AlGa$_2$InS$_6$ in R3, no. 146 (shear strain of +1.8% between the [0001] and [1$\bar{1}$00] directions) was studied in PBE+D3(BJ) (remark: doubtful), where its harmonic mean of the directional hole effective masses equals 0.643 m_0.

C$_2$GeSi in P3m1, no. 156 (+2.4% isotropic strain within the (11$\bar{2}$0) plane) was studied in GFN1-xTB (tight binding), where its lowest ω$_{opt}$(Γ) (< 0 if imaginary) equals 184.0 cm⁻¹.

CHgRu$_3$ in Pm$\bar{3}$m, no. 221 (keeping the Fe$_3$HgC lattice) was studied in PET-OMat-S (machine-learned potential), where its lowest ω$_{opt}$(Γ) (< 0 if imaginary) equals 96.36 cm⁻¹.

AlMgNaO$_3$ in C2/c, no. 15 was studied in DFT-PBE (remark: doubtful: it includes the strain energy of another functional's geometry), where its formation energy equals -2.31 eV per atom.

HfTi2NbSi4 in Pmmm (-1.2% biaxial strain in the (001) plane) was studied in DFT-r2SCAN, where its longest Nb bond length in the first coordination shell equals 2.914 Å and its (001) out-of-plane strain equals 1.129 %.

Mn5Sb3O14 in P31m was studied in PBE+U, where its net spin moment equals 0.73 μ_B/atom.

Within DFT-PBE, tantalum(III) nitride in P6$_3$/mmc, no. 194 is found to have a density of 14.86 g/cm³, a mean distance to the closest neighbouring atom of 2.241 Å, a unit-cell edge length a of 2.917 Å, a unit cell dimension c of 5.913 Å and an average distance from the Ta site to its 6 nearest neighbors of 2.241 Å. In the lab, it shows a = 3.048, c = 4.918 Å (diffraction). In the lab, TaN (hexagonal, P-62m) shows a density of 14.36 g/cm³ (theoretical (X-ray) density).

Within DFT-PBEsol, HfMo2N3 in Cm is found to have a density of states within about 0.4 eV of the Fermi energy of 0.293 states/eV per atom and a total energy with respect to the C2/m configuration with 33% unlike-atom pairs of -29.05 meV atom⁻¹.

Within PBE+D3, Bi$_5$Pb in P$\bar{6}$2m, no. 189 (under 6 GPa pressure) is found to have a volume of 28.6 Å³/atom.

Within DFT-PBE, manganese ditelluride in Pa$\bar{3}$, no. 205 (keeping the RuTe$_2$ lattice) is found to have a spin polarization ratio near the Fermi energy of -34.01 % and a maximum site-projected spin moment of 2.857 μ_B. Experimentally, unstrained MnTe2 (Pa-3) has an ordered moment of 4.28 μB (for Mn, at 4 K).

L12 InPt$_3$ was studied in AM05, where its density of states within about 0.2 eV of the Fermi energy equals 0.744 states/eV per atom and its Fermi-surface average of v$_F$ equals 3.967 10⁵ m/s.

VPt2Te6 in C2/m was studied in r2SCAN+rVV10, where its density of states within about 0.2 eV of the Fermi energy equals 0.343 states/eV per atom, its spin polarization ratio near the Fermi energy equals 18.90 % and its maximum site-projected spin moment equals 2.023 μ_B.

Within DFT-PBEsol, CoAlF₅ in Immm is found to have a maximum site-projected spin moment of 2.506 μ_B.

Within optB88-vdW, Li$_2$NbPS$_6$ in R3, no. 146 (remark: doubtful) is found to have a harmonic mean of the directional hole effective masses of 1.040 m_0.

GeIn$_2$O$_7$Si in Cm, no. 8 (+3% isotropic strain within the (001) plane) was studied in DFT-PBE, where its computed minimum direct band gap equals 1.954 eV.

GeSn in P6$_3$/mmc, no. 194 was studied in PET-OMAD-S (machine-learned potential), where its lowest ω$_{opt}$(Γ) (< 0 if imaginary) equals 67.24 cm⁻¹.

GaInN$_2$ in Cm, no. 8 was studied in GFN1-xTB (tight binding), where its volume equals 14.9 Å³/atom.

A sheet of ZrSSe was studied in vdW-DF-C09, where its electron effective mass m* equals 0.40 m_0.

Ga$_3$InSe$_4$ in P3m1, no. 156 was studied in PBE+rVV10L, where its harmonic mean of the directional hole effective masses equals 0.199 m_0.

Au2Ag3Pd3 in P4mm was studied in PET-MAD-S 1.6 (machine-learned potential), where its lowest ω$_{opt}$(Γ) (< 0 if imaginary) equals 71.13 cm⁻¹.

As$_2$Cd$_2$Sr in P$\bar{3}$m1, no. 164 (uniaxial strain ε = +3% along [1$\bar{1}$00]) was studied in optB88-vdW (remark: doubtful: the differences between the cells may be largely numerical noise or rounding), where its lowest ω$_{opt}$(Γ) (< 0 if imaginary) equals 59.71 cm⁻¹.

Al$_8$S$_3$Se$_5$ in Cm, no. 8 was studied in DFT (LDA), where its computed E$_{gap}$ equals 1.14 eV.

Within PET-OMat-S (machine-learned potential), WNbAl10 in P312 (remark: without LO-TO splitting) is found to have a top zone-centre optical mode of 372 cm⁻¹.

Within GFN1-xTB (tight binding), carborundum in P3m1, no. 156 (+0.75% isotropic strain within the (0001) plane) is found to have a volume of 11.4 Å³/atom. In experiments on unstrained SiC (27-layer polytype, R3m), the volume is 10.34 Å³/atom (diffraction).

Within DFT-PBEsol, Cu2InAlO4 in P-3m1 is found to have a G$_{VRH}$ of 48.29 GPa, a VRH Young's modulus of 130.9 GPa, a C$_{11}$ of 199.3 GPa, a C$_{12}$ of 85.53 GPa and a C$_{13}$ of 111.3 GPa.

Within revPBE, MoS$_2$Se$_2$W in Pm, no. 6 (remark: doubtful) is found to have an electron effective mass m* of 0.59 m_0.

C$_3$Si$_2$W in Imm2, no. 44 was studied in rSCAN, where its density of states within about 0.2 eV of the Fermi energy equals 0.410 states/eV per atom.

Within MACE-MPA-0 (machine-learned potential), TiC in P63/mmc is found to have a volume of 12.1 Å³/atom. When TiC (Fm-3m) is measured, the volume is 10.13 Å³/atom (diffraction).

Within HSE06@PBE, Mo$_3$S$_3$Te$_5$W in Pm, no. 6 (biaxially strained by +1.6% in the (001) plane, cell otherwise fixed) is found to have a computed E$_{gap}$ of 1.00 eV.

Cl$_9$Gd$_2$Rb$_3$ in P$\bar{3}$m1, no. 164 was studied in PBE+U, where its volume equals 34.1 Å³/atom.

AlAsBSb in R3m, no. 160 was studied in PET-OMat-S (machine-learned potential), where its G$_{VRH}$ equals 50.52 GPa, its VRH Young's modulus equals 124.1 GPa, its C$_{11}$ equals 146.5 GPa, its C$_{12}$ equals 39.86 GPa, its C$_{13}$ equals 34.20 GPa and its C$_{33}$ equals 177.7 GPa.

Within MACE-MPA-0 (machine-learned potential), Mn$_6$N$_2$PtRu in P4/mmm, no. 123 is found to have a lowest ω$_{opt}$(Γ) (< 0 if imaginary) of 89.53 cm⁻¹.